Q: What does DFT-PBE give for fluorite CeO2 (Fm-3m) (at 16 GPa)?
A: The calculated bandgap energy is 2.21 eV.
As measured, CeO2 (Fm-3m) at ambient pressure has a band gap of 3.2 eV (bulk).

Task: estimate the B3PW91 result for Y$_2$GaScAs$_4$ (P3m1, no. 156) (at a pressure of 3 GPa) (remark: doubtful: the step to a band edge, which was taken from another method's bands, may not hold here).
Answer: calculated bandgap energy 0.79 eV

Task: estimate the PBE0 result for SrSnO$_3$ (I4/mcm, no. 140) (keeping the SrTiO$_3$ lattice).
Answer: calculated bandgap energy 5.70 eV
In experiments on SrSnO3 (Pnma), the optical gap is 3.88 eV (298 K, direct allowed transition, undoped, UV-visible absorption).

Task: estimate the WC result for GeS (Fm$\bar{3}$m, no. 225) (keeping the GeSe lattice) (remark: doubtful: the gap is so narrow that the bands may be crossed or inverted).
Answer: calculated bandgap energy 0.08 eV
Experiment gives unstrained GeS (Pnma) a band gap of 1.59 eV (single crystal, room-temperature absorption).

Task: estimate the optB88-vdW result for CdFeOS (R3m) (-1.5% uniaxial strain along [0001], other dimensions held).
Answer: calculated bandgap energy 0.00 eV

Q: What does rev-vdW-DF2 give for TaNbC$_2$ (Ama2, no. 40)?
A: The calculated bandgap energy is 0.00 eV.

Q: What does DFT-r2SCAN give for PbZrO$_3$ (Pnma, no. 62)?
A: The calculated bandgap energy is 3.15 eV.

Q: What does DFT-PBE give for Tl4AsF (R-3m)?
A: The calculated bandgap energy is 0.00 eV.

Q: What does DFT (LDA) give for ZrO$_2$ (P4$_2$/nmc, no. 137)?
A: The calculated bandgap energy is 3.99 eV.
Experimentally, it has a band gap of 5.8 eV (tetragonal).

Task: estimate the HSE06@PBE result for GeSiO$_4$ (P$\bar{3}$m1, no. 164).
Answer: calculated bandgap energy 5.56 eV

Task: estimate the PBE0@PBE result for Zn$_2$As$_2$O$_7$ (C2/m, no. 12).
Answer: calculated bandgap energy 4.43 eV

Q: What does HSE06@PBE give for alpha-Si$_3$N$_4$ (P31c, no. 159) (-0.5% isotropic strain within the (0001) plane)?
A: The calculated bandgap energy is 6.23 eV.
Experimentally, unstrained Si3N4 (P31c) has an optical gap of 5.6 eV (powder, diffuse reflectance edge).

Q: What does mBJ give for alpha-Mg$_3$Sb$_2$ (keeping the Mg$_3$Bi$_2$ lattice)?
A: The calculated bandgap energy is 0.55 eV.
In the lab, unstrained Mg3Sb2 (α, P-3m1) shows a band gap of 0.82 eV (298 K).

Task: estimate the DFT-PBE result for CoNiF4 (Cmmm) (+1.2% shear strain between [001] and [010]).
Answer: calculated bandgap energy 0.52 eV

Q: What does DFT-HSE06 give for In$_2$SeS (Pnma, no. 62)?
A: The calculated bandgap energy is 1.49 eV.

Q: What does DFT (LDA) give for cubic BaCl2 (Fm-3m)?
A: The calculated bandgap energy is 5.02 eV.

Task: estimate the HSE06@PBE result for CsInCl2 (Cmcm) (+4.5% shear strain between [100] and [001]).
Answer: calculated bandgap energy 2.64 eV

Task: estimate the HSE06@PBE result for α-LiAlO2 (R-3m) (-0.5% biaxial strain in the (0001) plane).
Answer: calculated bandgap energy 8.47 eV

Task: estimate the vdW-DF-C09 result for SnPbSi$_{14}$ (P$\bar{4}$2m, no. 111) (keeping the SnGeSi$_{14}$ lattice).
Answer: calculated bandgap energy 0.00 eV

Task: estimate the MS2 result for BaPbNiO3 (Imm2) (at 2.5 GPa).
Answer: calculated bandgap energy 0.37 eV

Q: What does GW (G₀W₀@PBE) give for MgGeN$_2$ (P3m1, no. 156)?
A: The calculated bandgap energy is 1.00 eV.
Experimentally, MgGeN2 (Pna21) has a band gap of 4.28 eV (film, optical transmittance).

Task: estimate the DFT-r2SCAN result for Hf$_3$ZrMoWN$_6$ (R3, no. 146) (+2.4% biaxial strain parallel to (0001), zero out-of-plane strain).
Answer: calculated bandgap energy 0.00 eV

Q: What does MS2 give for a 2D sheet of TiSnSe$_2$Te$_2$?
A: The calculated bandgap energy is 0.00 eV.

Task: estimate the DFT-PBE result for delta′-Ti$_2$N (+1.6% biaxial strain parallel to (001), zero out-of-plane strain).
Answer: calculated bandgap energy 0.00 eV